compound & space group & system & expt. & method & result \\
\hline
TiTaO4 & P-4m2 & at 16 GPa & - & DFT (PBEsol) & lattice constant a 3.401 Å; lattice constant c 4.866 Å; density 8.637 g/cm³; mean distance to the nearest neighbour 1.971 Å; shortest distance from Ti to its first shell of neighbours 1.975 Å; longest distance from Ti to its first shell of neighbours 1.975 Å \\
alpha-silicon nitride & - & - & a = 7.748, c = 5.617 Å (α, polycrystal, X-ray diffraction), density = 3.17 g/cm³ (trigonal) & DFT (PBE) & lattice constant a 7.812 Å; lattice constant c 5.662 Å; density 3.114 g/cm³; mean distance to the nearest neighbour 1.740 Å; shortest distance from Si to another atom 1.734 Å \\
cubic perovskite BaRuO3 & Pm-3m & - & a = 4.006 Å (powder X-ray diffraction) & DFT (PBEsol) & lattice constant a 3.981 Å; density 7.539 g/cm³; mean distance to the nearest neighbour 2.155 Å; shortest distance from Ru to its first shell of neighbours 1.990 Å; longest distance from Ru to its first shell of neighbours 1.990 Å \\
In3AlN4 & R3m & - & - & DFT (PBE) & lattice constant a 3.453 Å; lattice constant c 34.13 Å; density 6.044 g/cm³; mean distance to the nearest neighbour 2.071 Å; shortest distance from Al to its first shell of neighbours 1.875 Å; longest distance from Al to its first shell of neighbours 2.062 Å \\
Gd3AlS4Se2 & Cmc21 & - & - & PBE+U & lattice constant a 10.96 Å; lattice constant b 13.73 Å; lattice constant c 6.604 Å \\
MoS6TiW & - & two-dimensional (2D) nanosheet, uniaxially strained in-plane by -1%, normal to a shortest lattice vector & - & DFT (PBE) & lattice constant a 3.234 Å; lattice constant b 16.70 Å; mean distance to the nearest neighbour 2.404 Å; height between the outermost atoms 3.202 Å; shortest distance from S to its first shell of neighbours 2.380 Å; longest distance from S to its first shell of neighbours 2.492 Å \\
PrCo3Ga2 & P6/mmm & - & a = 8.885, c = 4.114 Å (HoNi2.6Ga2.4 type) & DFT (PBE) & lattice constant a 9.158 Å; lattice constant c 3.841 Å \\
AlAuSeTe & P3m1, No. 156 & under 2 GPa pressure & - & DFT (PBE) & lattice constant a 4.293 Å; lattice constant c 6.918 Å; density 6.475 g/cm³; mean distance to the nearest neighbour 2.491 Å; mean distance from the Al site to its 4 nearest neighbours 2.638 Å \\
ordered Zr0.25Ti0.75WSi2 & Pm, No. 6 & -1.5% [100] uniaxial strain & - & DFT (PBE) & lattice constant a 6.022 Å; lattice constant b 4.033 Å; lattice constant c 9.791 Å; density 8.344 g/cm³; mean distance to the nearest neighbour 2.531 Å; shortest distance from Si to its first shell of neighbours 2.497 Å \\
NbO6SnSrTi & F-43m, No. 216 & - & - & DFT (PBE) & lattice constant a 8.010 Å; density 5.727 g/cm³; mean distance to the nearest neighbour 2.162 Å; shortest distance from Nb to its first shell of neighbours 2.014 Å; longest distance from Nb to its first shell of neighbours 2.014 Å \\
ordered Ge0.2Si0.8 & R3m, No. 160 & -2% [0001] uniaxial strain & - & DFT (PBE) & lattice constant a 3.916 Å; lattice constant c 46.80 Å; density 2.965 g/cm³; mean distance to the nearest neighbour 2.358 Å; shortest distance from Ge to its first shell of neighbours 2.395 Å; longest distance from Ge to its first shell of neighbours 2.396 Å \\
TiVMoN3 & P3m1 & at 2 GPa & - & DFT (PBEsol) & lattice constant a 2.914 Å; lattice constant c 7.458 Å; density 7.169 g/cm³; mean distance to the nearest neighbour 2.067 Å; shortest distance from V to its first shell of neighbours 2.011 Å; longest distance from V to its first shell of neighbours 2.087 Å \\
Hf2KO6Sc & Amm2, No. 38 & under 8 GPa pressure & - & DFT (PBEsol) & lattice constant a 8.041 Å; lattice constant b 5.564 Å; lattice constant c 5.765 Å; density 6.915 g/cm³; mean distance to the nearest neighbour 2.063 Å; mean distance from the Sc site to its 12 nearest neighbours 2.698 Å \\
HgSO4 & F-43m & - & HgSO4 (rhombic, Pmn21): density = 6.47 g/cm³ (293 K) & DFT (PBE) & lattice constant a 8.505 Å; density 3.203 g/cm³; mean distance to the nearest neighbour 1.600 Å; shortest distance from Hg to its first shell of neighbours 2.203 Å; longest distance from Hg to its first shell of neighbours 2.203 Å \\
body-centered cubic sodium & - & under 6 GPa pressure & Na (Im-3m) at ambient pressure: density = 970 kg/m³ (at STP); Na (bcc, Im-3m) at ambient pressure: a = 4.29 Å (298 K) & DFT (PBE) & lattice constant a 3.711 Å; density 1.494 g/cm³; mean distance to the nearest neighbour 3.213 Å; shortest distance from Na to its first shell of neighbours 3.213 Å; longest distance from Na to its first shell of neighbours 3.213 Å; change in volume -31.61 % \\
CdMnTe2 & Cm, No. 8 & - & - & DFT (PBEsol) & lattice constant a 7.699 Å; lattice constant b 4.513 Å; lattice constant c 7.739 Å; density 5.531 g/cm³; mean distance to the nearest neighbour 2.704 Å; β of the conventional cell 109.4 ° \\
CsMnI3 & P63/mmc & -3.6% biaxial strain in the (0001) plane & unstrained CsMnI3 (P63/mmc): a = 8.19, c = 6.958 Å (diffraction) & r2SCAN meta-GGA & lattice constant a 7.986 Å; lattice constant c 7.025 Å; density 4.867 g/cm³; mean distance to the nearest neighbour 3.111 Å; shortest distance from Cs to its first shell of neighbours 3.993 Å; longest distance from Cs to its first shell of neighbours 4.206 Å \\
pyrargyrite (silver thioantimonite) & - & (0001) biaxial strain, ε = +2.4% & unstrained Ag3SbS3 (pyrargyrite, R3c): a = 11.06, c = 8.73 Å, density = 5.76 g/cm³ (natural mineral, specific gravity) & DFT-LDA & lattice constant a 10.69 Å; lattice constant c 8.697 Å; density 6.268 g/cm³; mean distance to the nearest neighbour 2.411 Å; shortest distance from Ag to its first shell of neighbours 2.396 Å; longest distance from Ag to its first shell of neighbours 2.617 Å \\
MoS2 & - & sheet & - & DFT (PBEsol) & lattice constant a 3.140 Å; mean distance to the nearest neighbour 2.391 Å; height between the outermost atoms 3.119 Å \\
CGe3Si2 & P3m1, No. 156 & (11-20) biaxial strain, ε = +2% & - & DFT (PBEsol) & lattice constant a 3.760 Å; lattice constant c 9.330 Å; density 4.225 g/cm³; mean distance to the nearest neighbour 2.177 Å; shortest distance from Si to its first shell of neighbours 1.906 Å; longest distance from Si to its first shell of neighbours 2.452 Å \\
ordered HgS0.5Se0.5 & P-4m2, No. 115 & +1% [001] uniaxial strain & - & DFT (PBEsol) & lattice constant a 4.235 Å; lattice constant c 6.081 Å; density 7.799 g/cm³; mean distance to the nearest neighbour 2.586 Å; shortest distance from Se to its first shell of neighbours 2.651 Å; longest distance from Se to its first shell of neighbours 2.651 Å \\
Ni2P5Zr4 & P-3m1, No. 164 & - & - & DFT (PBE) & lattice constant a 3.725 Å; lattice constant c 15.27 Å \\
Ge2SSe & - & sheet & - & DFT (PBEsol) & lattice constant a 3.847 Å; lattice constant b 4.056 Å; mean distance to the nearest neighbour 2.439 Å; height between the outermost atoms 2.488 Å; shortest distance from Ge to its first shell of neighbours 2.364 Å; longest distance from Ge to its first shell of neighbours 2.968 Å \\
Fe3Te3Tl & P6_3/m, No. 176 & +2.4% [0001] uniaxial strain & unstrained Fe3Te3Tl (P63/m): a = 9.35, c = 4.223 Å (diffraction) & DFT (PBE) & lattice constant a 9.406 Å; lattice constant c 4.351 Å; density 7.519 g/cm³; mean distance to the nearest neighbour 2.701 Å; shortest distance from Fe to its first shell of neighbours 2.482 Å; longest distance from Fe to its first shell of neighbours 2.716 Å \\